Computed values

At the r2SCAN level, LaPd2Ge2 [I4/mmm] shows a density of states within about 0.2 eV of the Fermi energy of 0.507 states/eV per atom.
At the PET-OMAD-S (machine-learned potential) level, GaInAsSb [C2/m] shows an atomic volume of 22.5 Å³ per atom.
According to PBE, CoPtGeSi [Pm] (-0.75% biaxial strain in the (001) plane) has a maximum first-shell Ge–neighbour separation r_max of 2.840 Å and an out-of-plane strain normal to (001) of 0.750 %.
At the EAM (force field) level, TiTaW6 [Pmmm] (+0.8% biaxial strain in the (001) plane) shows an atomic volume of 16.4 Å³ per atom.
At the MACE-MPA-0 (machine-learned potential) level, Mn3Se2 [P4mm] (+4.5% shear strain between [100] and [001]) shows a strain energy Es of 2.283 meV atom⁻¹ and a shear stress component of 0.940 GPa.
According to PET-OMat-S (machine-learned potential), TaZrC [P3m1] (remark: without LO-TO splitting) has a highest Γ-point phonon frequency of 603 1/cm.
At the PBEsol level, a sheet of MoReS4 (-0.75% biaxial strain in its plane) shows a density of states within about 0.2 eV of the Fermi energy of 0.477 states/eV per atom, a strain energy Es of 1.311 meV atom⁻¹ and a mean in-plane 2D stress (positive = tensile) of -0.946 N/m.
At the PBE+D3(BJ) level, Zr2Pd3AlCl2 [I-4m2] (at 2 GPa) shows an a-axis lattice constant of 3.466 Å, a c-axis lattice parameter of 25.63 Å, a crystal density of 6.467 g/cc, an avg. NN distance rNN of 2.573 Å, a shortest Pd–neighbor distance in the first coordination shell of 2.451 Å and a maximum first-shell Pd–neighbour separation r_max of 2.734 Å.
At the r2SCAN level, La3TiAl2O9 [Cmmm] (+1.6% biaxial strain in the (001) plane) shows an a-axis lattice constant of 5.495 Å, a lattice parameter b of 16.53 Å, a c-axis lattice parameter of 3.813 Å, a crystal density of 6.353 g/cc, an avg. NN distance rNN of 2.054 Å and a shortest Ti–neighbor distance in the first coordination shell of 1.906 Å.
In experiments on TlI (Pm-3m), the volume is 36.99 Å³/atom (diffraction). According to PBE+SOC, TlI [Fm-3m] has an atomic volume of 44.7 Å³ per atom.
According to LDA, TaCu5 [R-3c] has a density of states within about 0.4 eV of the Fermi energy of 0.483 states/eV per atom.
At the LDA level, TiPdNi2Si4 [Pm] (-2% biaxial strain in the (001) plane) shows a calculated VBM–CBM gap of 0.00 eV.
At the r2SCAN level, ordered Ge0.875Si0.125 [P3m1] (-1.5% uniaxial strain along [11-20]) shows a strain energy Es of 2.324 meV atom⁻¹ and a uniaxial tensile stress (negative in compression) of -2.282 GPa.
According to r2SCAN, InBAs2 [P-4m2] (+4.5% biaxial strain in the (001) plane, other dimensions held) (remark: without LO-TO splitting) has a highest Γ-point phonon frequency of 540 1/cm.
At the LDA level, MgCdZn2O4 [Pmm2] (-3% biaxial strain in the (100) plane) shows a hole eff. mass (directional harmonic avg.) of 0.599 mₑ, a strain energy Es of 14.06 meV atom⁻¹ and a mean in-plane stress (negative in compression) of -5.731 GPa.
At the LDA level, ordered W0.5Mo0.5Se2 [P-6m2] shows an atomic volume of 19.6 Å³ per atom.
According to r2SCAN, YSiGeNbS8 [I-4m2] (-3% biaxial strain in the (001) plane) has a calculated VBM–CBM gap of 1.15 eV.
At the LDA level, SnCuO2 [P4mm] shows a c13 of 24.01 GPa, a c33 of 13.30 GPa, a c44 of 1.76 GPa and a Poisson's ratio νH in the Hill approximation of 0.334.
According to PET-OMAD-S (machine-learned potential), MgSnSSe [R3m] has an atomic volume of 22.1 Å³ per atom.
At the r²SCAN+rVV10 level, ThRu2Ge2 [I4/mmm] shows a density of states within about 0.2 eV of the Fermi energy of 0.436 states/eV per atom.
According to rigid-ion Morse (force field), Sn2GeSiO8 [Imm2] has an atomic volume of 10.4 Å³ per atom.
Measurements on InRh (Pm-3m) find a volume of 16.32 Å³/atom (diffraction). At the vdW-DF-C09 level, CsCl-type InRh shows an atomic volume of 16.6 Å³ per atom.
According to MS2, RbSn2Sb3O12 [R-3] has a me* of 0.38 mₑ.
At the PW91 level, PbSnNb2O6 [P4/mmm] (+2.4% biaxial strain in the (100) plane) shows a density of states within about 0.2 eV of the Fermi energy of 0.436 states/eV per atom.